{"formula": "indium monotelluride (101)", "sg": "I4/mcm, #140", "case": "slab thickness = 10.7 Å", "xc": "optB88-vdW", "computed band-gap energy [eV]": 0.00, "experiment": "bulk InTe (I4/mcm): band gap 0.22 eV (polycrystal, optical absorption)"}
{"formula": "tungsten sulfoselenide", "sg": "C2/m, #12", "case": "nanosheet, 3 layers thick", "xc": "PBE0@PBE", "computed band-gap energy [eV]": 2.21, "experiment": "WSeS (P3m1): optical gap 1.9 eV (film, 1 layer, 0 K, photoluminescence)"}
{"formula": "4H-SnS2", "sg": "P63mc", "xc": "r2SCAN+rVV10", "computed band-gap energy [eV]": 1.34, "experiment": "band gap 2.22 eV (4-layer polytype, optical absorption)"}
{"formula": "ordered In₀.₈Al₀.₂P (100)", "sg": "I4̄, #82", "case": "slab thickness = 18.5 Å", "xc": "HSE06@PBE", "computed band-gap energy [eV]": 1.63, "experiment": "In0.8Al0.2P (P63mc): band gap 1.8 eV (nanostructure, 300 K, broad cathodoluminescence peak assigned to the shell)"}